When famatinite Ga0.75Al0.25As (+1% isotropic strain within the (100) plane) is calculated with GFN1-xTB (tight binding) (remark: without LO-TO splitting), the maximum zone-center phonon frequency (no LO-TO splitting) is 317 cm-1.
When Ge7Si5 in Cm (+3% shear strain between [001] and [010]) is calculated with GFN1-xTB (tight binding), the ΔE vs. the undeformed cell is 2.285 meV per atom and the τ is 1.044 GPa.
We ran LDA on GeHfCSn in R3m, #160 and found that its formation energy per atom is 0.24 eV/atom.
We ran rigid-ion Morse (force field) on Ba2SrTi3O9 in P3m1, #156 (-0.75% isotropic strain within the (001) plane) (remark: doubtful) and found that its atomic volume is 12.4 Å³/atom.
When tantalum(III) nitride (TaN) in P6_3/mmc, #194 (-4.5% isotropic strain within the (0001) plane) is calculated with r2SCAN+rVV10, the atomic volume is 10.0 Å³/atom. As measured, unstrained TaN (P63/mmc) has a volume of 9.89 Å³/atom (diffraction).
When ZnAl2SnO6 in P-3m1, #164 (+2% isotropic strain within the (0001) plane) is calculated with PBE+D3(BJ), the atomic volume is 11.3 Å³/atom.
We ran GLLB-SC on ordered MoS1.5Te0.5 in P3m1, #156 (-4.5% isotropic strain within the (0001) plane) and found that its electron effective mass m* is 0.50 m_e.
When NdGa3 in Pm-3m (-1.6% biaxial strain in the (001) plane) is calculated with WC, the magnetization M is 0.00 Bohr magnetons per atom.